Computed values

At the r²SCAN+U level, V(CO3)2 (#14) shows an elastic shear modulus of 30.9 GPa, an elastic modulus (E) of 70.0 GPa, a Poisson's coefficient ν of 0.13, a volumetric mass density of 2.89 g/cm^3, a bulk modulus (K) of 16.2 GPa and a universal anisotropic index of 11.

At the r2SCAN level, Al2HfO5 (#63) shows an elastic shear modulus of 85.1 GPa, an elastic modulus (E) of 220 GPa, a Poisson's coefficient ν of 0.29, a volumetric mass density of 5.87 g/cm^3, a bulk modulus (K) of 175 GPa and a universal anisotropic index of 0.34.

At the r2SCAN level, Sc2Nb3Ge4 (#62) shows an elastic shear modulus of 89.8 GPa, an elastic modulus (E) of 223 GPa, a Poisson's coefficient ν of 0.24, a volumetric mass density of 6.90 g/cm^3, a bulk modulus (K) of 145 GPa and a universal anisotropic index of 0.07.

At the r2SCAN level, MgZn2P2 (P-3m1) shows an elastic shear modulus of 43.6 GPa, an elastic modulus (E) of 111 GPa, a Poisson's coefficient ν of 0.27, a volumetric mass density of 4.17 g/cm^3, a bulk modulus (K) of 79.5 GPa and a universal anisotropic index of 0.71.

According to r2SCAN, Sc2Pt2In (#71) has an elastic shear modulus of 40.9 GPa, an elastic modulus (E) of 111 GPa, a Poisson's coefficient ν of 0.36, a volumetric mass density of 10.2 g/cm^3, a bulk modulus (K) of 125 GPa and a universal anisotropic index of 1.5.

At the r2SCAN level, Sr-åkermanite (Sr2MgSi2O7) (P-421m) shows an elastic shear modulus of 47.9 GPa, an elastic modulus (E) of 123 GPa, a Poisson's coefficient ν of 0.28, a volumetric mass density of 3.68 g/cm^3, a bulk modulus (K) of 94.5 GPa and a universal anisotropic index of 0.08. Measurements on it find a bulk modulus of 107 GPa (high-pressure synchrotron X-ray diffraction).

At the r²SCAN+rVV10 level, C15H16O2S (#2) shows an elastic shear modulus of 4.6 GPa, an elastic modulus (E) of 12.2 GPa, a Poisson's coefficient ν of 0.33, a volumetric mass density of 1.41 g/cm^3, a bulk modulus (K) of 11.6 GPa and a universal anisotropic index of 5.3.

At the r²SCAN+rVV10 level, C18H10BrFNNiS10 (#1) shows an elastic shear modulus of 5.7 GPa, an elastic modulus (E) of 14.9 GPa, a Poisson's coefficient ν of 0.30, a volumetric mass density of 1.99 g/cm^3, a bulk modulus (K) of 11.2 GPa and a universal anisotropic index of 3.4.

According to r2SCAN, ZnInON (Pmc21) has an elastic shear modulus of 45.2 GPa, an elastic modulus (E) of 122 GPa, a Poisson's coefficient ν of 0.35, a volumetric mass density of 6.38 g/cm^3, a bulk modulus (K) of 135 GPa and a universal anisotropic index of 0.12.

According to r2SCAN, Ta3Al2N (#213) has an elastic shear modulus of 132 GPa, an elastic modulus (E) of 332 GPa, a Poisson's coefficient ν of 0.26, a volumetric mass density of 11.8 g/cm^3, a bulk modulus (K) of 227 GPa and a universal anisotropic index of 0.05.

According to r2SCAN, Zr3Zn4Al2 (#12) has an elastic shear modulus of 86.0 GPa, an elastic modulus (E) of 207 GPa, a Poisson's coefficient ν of 0.20, a volumetric mass density of 6.28 g/cm^3, a bulk modulus (K) of 116 GPa and a universal anisotropic index of 0.22.

According to r2SCAN, YMgPd4Al2 (#166) has an elastic shear modulus of 37.7 GPa, an elastic modulus (E) of 102 GPa, a Poisson's coefficient ν of 0.35, a volumetric mass density of 7.32 g/cm^3, a bulk modulus (K) of 103 GPa and a universal anisotropic index of 1.2.

At the r2SCAN level, Zn5TeSe4 (#160) shows an elastic shear modulus of 28.8 GPa, an elastic modulus (E) of 74.7 GPa, a Poisson's coefficient ν of 0.30, a volumetric mass density of 5.36 g/cm^3, a bulk modulus (K) of 61.2 GPa and a universal anisotropic index of 0.77.

According to r2SCAN, SrNiZn2 (#160) has an elastic shear modulus of 23.3 GPa, an elastic modulus (E) of 61.7 GPa, a Poisson's coefficient ν of 0.32, a volumetric mass density of 5.52 g/cm^3, a bulk modulus (K) of 55.7 GPa and a universal anisotropic index of 2.4.

According to r²SCAN+U, SrLa2Fe2O7 (I4mm) has an elastic shear modulus of 83.0 GPa, an elastic modulus (E) of 212 GPa, a Poisson's coefficient ν of 0.28, a volumetric mass density of 6.29 g/cm^3, a bulk modulus (K) of 161 GPa and a universal anisotropic index of 0.02.

At the r2SCAN level, rutile-type PdF2 (P42/mnm) shows an elastic shear modulus of 19.2 GPa, an elastic modulus (E) of 54.1 GPa, a Poisson's coefficient ν of 0.41, a volumetric mass density of 5.69 g/cm^3, a bulk modulus (K) of 97.6 GPa and a universal anisotropic index of 12. Measurements on PdF2 (P42/mnm) find a density of 5.76 g/cm³ (tetragonal, 298 K).